| Formula | Symmetry | Case | experimental value | Functional | Remark | Result |
|---|---|---|---|---|---|---|
| HfMoRuTa | P4mm, tetragonal | - | - | r²SCAN | - | density 13.74 g/cm³; ⟨d_NN⟩ 2.775 Å; unit-cell parameter a 3.213 Å; cell parameter along the c axis 6.512 Å; average Hf-site bond length (8 nearest neighbors) 2.828 Å |
| Cl6CuNa2Sn | R3, rhombohedral | - | - | r²SCAN | - | E_f -1.37 eV atom⁻¹ |
| RhV | Cmmm, orthorhombic | +1.5% biaxial strain in the (100) plane | unstrained RhV (P4/mmm): volume 13.58 Å³/atom (diffraction) | PBEsol | - | atomic volume 13.3 A^3/atom |
| c-boron nitride | - | +0.8% biaxial strain in the (110) plane | - | PET-MAD-S 1.6 (machine-learned potential) | - | E_strain 2.344 meV per atom; average in-plane stress (σ_xx + σ_yy)/2 (tensile > 0) 7.772 GPa |
| CSi7 | Cm | - | - | GFN1-xTB (tight binding) | - | density of states within about 0.2 eV of the Fermi energy 0.043 states/eV per atom |
| ordered Mg0.2Cd0.8Se0.4Te0.6 | R3m, rhombohedral | - | - | PBEsol | - | atomic volume 31.5 A^3/atom |
| AgS2Sc | P-421m, tetragonal | - | - | r²SCAN | doubtful | electron effective mass 2.02 m_0 |
| V4W | I4/m, tetragonal | - | - | PBEsol | - | elastic tensor component C33 345.8 GPa; elastic tensor component C44 38.53 GPa; ν (Hill average) 0.384; longitudinal sound speed in the polycrystalline material 5.540 km/s; polycrystalline transverse sound velocity 2.408 km/s; Debye characteristic temperature from elastic data 340.1 K |